Computed values

| Formula | Space group | System | observed | Functional | Remark | Result |
|---|---|---|---|---|---|---|
| trigonal B2Se3 | P3_121 | - | - | r²SCAN | doubtful | electron effective mass 1.46 m_e |
| rhombohedral Cu3Co3C2 | R32 | - | - | GGA-PBEsol | - | cell volume per atom 9.9 Å3/atom |
| IrAg7 | Fm-3m | at 9 GPa | - | HLE17 | - | density of states within about 0.2 eV of the Fermi energy 0.288 states/eV per atom |
| hydrophilite (CaCl2) | - | - | volume = 28.09 Å³/atom (diffraction) | PET-OMat-S+D3(BJ) (machine-learned potential) | - | cell volume per atom 27.3 Å3/atom |
| orthorhombic Bi2GeO5 | Cmc2_1 | -3% biaxial strain in the (001) plane | - | r²SCAN | - | total energy per atom referenced to zero strain 17.61 meV atom⁻¹; average in-plane stress (σxx + σyy)/2 (tensile > 0) -6.322 GPa |
| rhombohedral Cu3Pt2Co2 | R3m | - | - | GGA-PBEsol | - | density of states within about 0.2 eV of the Fermi energy 0.857 states/eV per atom; spin polarisation of the electronic states near the Fermi level -59.71 %; highest spin moment of any atom 1.717 Bohr magnetons |
| orthorhombic ordered Ta0.5Nb0.5As | Imm2 | -2.4% biaxial strain in the (001) plane | - | vdW-DF2 | - | cell volume per atom 18.7 Å3/atom |
| monoclinic Pb2GeSe4 | P2_1/m | on the lattice of Ba2GeSe4 | - | GGA-PBEsol | - | electron effective mass 0.27 m_e |
| monoclinic ordered Si1.5Ge0.5C3 | Cm | -1.2% uniaxial strain along [100] | - | WC | - | calculated VBM–CBM gap 0.34 eV |
| RuRhCo6 | Pmm2 | +2% biaxial strain in the (001) plane | - | MGGAC | - | density of states within about 0.2 eV of the Fermi energy 0.958 states/eV per atom; spin polarisation of the electronic states near the Fermi level -40.36 %; highest spin moment of any atom 1.992 Bohr magnetons |
| C2H2Cl4 | P21/c | - | - | r²SCAN+rVV10 | - | a-axis length 6.312 Å; lattice parameter b 6.132 Å; cell length c 7.262 Å; mass density 2.058 g/cm^3; average nearest-neighbour interatomic distance 1.434 Å; cell angle beta (conventional cell) 105.5 ° |
| tetragonal WCu2MgN4 | I-42m | +3% uniaxial strain along [100], other dimensions held | - | PBEsol+DMFT | - | highest long-lived on-site d-electron moment in the paramagnetic (PM) phase 0.023 Bohr magnetons; max. instantaneous d moment 0.470 Bohr magnetons; quasiparticle mass enhancement factor m*/mb 1.011 |
| Sc4IrCu3 | P4/mmm | - | - | r²SCAN | - | mass density 6.933 g/cm^3; average nearest-neighbour interatomic distance 2.791 Å; a-axis length 3.215 Å; cell length c 13.04 Å; mean bond length between the Ir site and its 8 nearest neighbours 2.792 Å |
| Np2Te5 | P42/nmc | +1% uniaxial strain along [110] | - | r²SCAN | - | net spin moment 0.99 μ_B/atom |
| ScInO3 | P63/mmc | - | - | MACE-MPA-0 (machine-learned potential) | - | cell volume per atom 13.2 Å3/atom |
| rhombohedral CuPt3Ge6 | R-3m | +1% uniaxial strain along [0001] | - | MACE-MPA-0 (machine-learned potential) | - | cell volume per atom 18.1 Å3/atom |
| bcc Sb | - | at 1 GPa | Sb (R-3m) at ambient pressure: volume = 30.20 Å³/atom (diffraction) | PBEsol+SOC | - | cell volume per atom 25.6 Å3/atom |
| hexagonal In2CuPdNi2 | P-6m2 | - | - | HSE06 | without LO-TO splitting | ω_max(Γ) 236 cm-1 |
| cubic TlBiF6 | Fm-3m | +2.4% uniaxial strain along [001], other dimensions held | - | r²SCAN | - | calculated VBM–CBM gap 2.42 eV |
| Sc4GeTe3 | Pm-3m | - | - | HSEsol | doubtful | density of states within about 0.2 eV of the Fermi energy 0.310 states/eV per atom |
| hexagonal V2CO | P6_3/mmc | +3.6% shear strain between [0001] and [1-100] | - | HSE06 | - | calculated VBM–CBM gap 0.00 eV |
| orthorhombic CuNaSe | Cmme | -1% biaxial strain in the (001) plane | unstrained CuNaSe (P4/nmm): volume = 19.11 Å³/atom (diffraction) | MACE-MPA-0 (machine-learned potential) | doubtful: it relaxed to a cell whose proportions differ from the given one's by over 8% | cell volume per atom 25.4 Å3/atom |
| tetragonal Pb4SbAsBr2 | I-4m2 | - | - | LAK | doubtful: it includes the strain energy of another functional's geometry | ΔEf -0.52 eV per atom |
| VHfS4 | I-4 | spins alternating (110) planes | - | r²SCAN | - | net spin moment 0.00 μ_B/atom |
| tetragonal Sn2Fe | I4/mcm | -1.6% biaxial strain in the (001) plane | - | WC | - | net spin moment 0.46 μ_B/atom |
| monoclinic CH3Cl | P2_1/c | - | - | rVV10 | - | electron effective mass 2.07 m_e |
| monoclinic WMgO4 | - | +1% biaxial strain in the (001) plane | WMgO4 (P2/c): optical gap = 4.17 eV (at an unstated temperature, by ultraviolet–visible spectroscopy, on a sample made by solid-state reaction) | M06-SX | - | calculated VBM–CBM gap 5.56 eV |
| LaCdPSe | R-3m | on the lattice of LaCdPS | - | GGA-PBEsol | - | elastic stiffness coefficient c33 101.0 GPa; elastic stiffness coefficient c44 32.41 GPa; Voigt-Reuss-Hill Poisson ratio ν_VRH 0.339; polycrystalline longitudinal sound velocity 4.218 km s⁻¹; transverse elastic wave velocity in the polycrystal 2.082 km s⁻¹; ΘD (elastic) 241.3 K |
| C6H13ClN2 | Cmc21 | - | - | DD-RSH-CAM | - | calculated minimum vertical band gap 8.483 eV |
| tetragonal TiMgO3 | P4mm | - | TiMgO3 (R-3): static permittivity = 16 (ceramic, at 1 MHz) | GGA-PBEsol | - | ε(0) 14.5 |
| scheelite-type LuVO4 | I41/a | +2.4% uniaxial strain along [100], other dimensions held | unstrained LuVO4 (I41/amd): band gap = 3.79 eV (normal-incidence reflectance maximum) | GGA-PBEsol | - | calculated minimum vertical band gap 2.464 eV |
| monoclinic Si2H2Cl4 | P2_1/c | on the lattice of Ge2H2Cl4 | - | HSE06 | - | electron effective mass 1.62 m_e |